Computed values

bismuth niobium oxide BiNbO4 in C2/c; HSE06; theoretical direct band gap: 3.81 eV; vs observed: BiNbO4 (P-1): optical gap 3.36 eV (at an unstated temperature, by diffuse reflectance, on a polycrystal)
Re2Ga3 in I4/mmm; optB86b-vdW; D_calc: 13.25 g/cm3; signed distance to the hull of all other phases (positive above): 271 meV atom⁻¹; total DOS at the Fermi energy: 0.76 per eV per atom
Co2Ni7Si3 in P4/mmm; r²SCAN; D_calc: 8.11 g/cm3; signed distance to the hull of all other phases (positive above): 30 meV atom⁻¹; cohesion energy: 5.05 eV/atom; total DOS at the Fermi energy: 0.30 per eV per atom
lanthanum nickel carbide LaNiC2 in Amm2; optB86b-vdW; cell volume per atom: 13.8 Å³ per atom
Y3CuSiSe7 in P63, (11-22) surface; r²SCAN; specific surface energy: 0.64 J m-2
Co19Si8B4 in C2, (010) surface; r²SCAN; specific surface energy: 2.55 J m-2
hafnium nitride Hf3N4 in C2/m, temperature: 1600; PET-MAD, by classical dynamics at 300 K; linear thermal expansion coefficient at 300 K from molecular dynamics with a universal interatomic potential: 7.0 ppm/°C
Li5Ba6Cu5MgGe4Si2S24 in P1; r²SCAN; modulus of rigidity: 27 GPa; Young's modulus: 68 GPa
Rb2LiY4CuTa8O28 in C2; HSE06; theoretical direct band gap: 3.26 eV; theoretical SOC-corrected band gap: 3.21 eV; D_calc: 6.69 g/cm3; signed distance to the hull of all other phases (positive above): 53 meV atom⁻¹
cesium platinum gallium silicide CsPtGa4Si2 in P4/mmm; r²SCAN; cell volume per atom: 23.0 Å³ per atom
Ti6Pt7Ge5Sb2 in P1; r²SCAN; modulus of rigidity: 41 GPa; Young's modulus: 113 GPa
CsNaSbClF6 in Cmc21; r²SCAN; modulus of rigidity: 15 GPa; Young's modulus: 37 GPa
calcium silver gallium telluride Ca2AgGaTe4 in I-42m; r2SCAN+rVV10; magnetization M: 0.00 Bohr magnetons per atom
cubic GaAs; SCAN; magnetization M: 0.00 Bohr magnetons per atom
Ta-Au compound Ta3Au in P4/nmm; r²SCAN; magnetization M: 0.00 Bohr magnetons per atom
SrCdGeS4 in Ama2; r2SCAN+rVV10; D_calc: 3.92 g/cm3; signed distance to the hull of all other phases (positive above): -32 meV atom⁻¹; cohesion energy: 3.97 eV/atom; vs observed: density 3.908 g/cm³ (orthorhombic, X-ray density)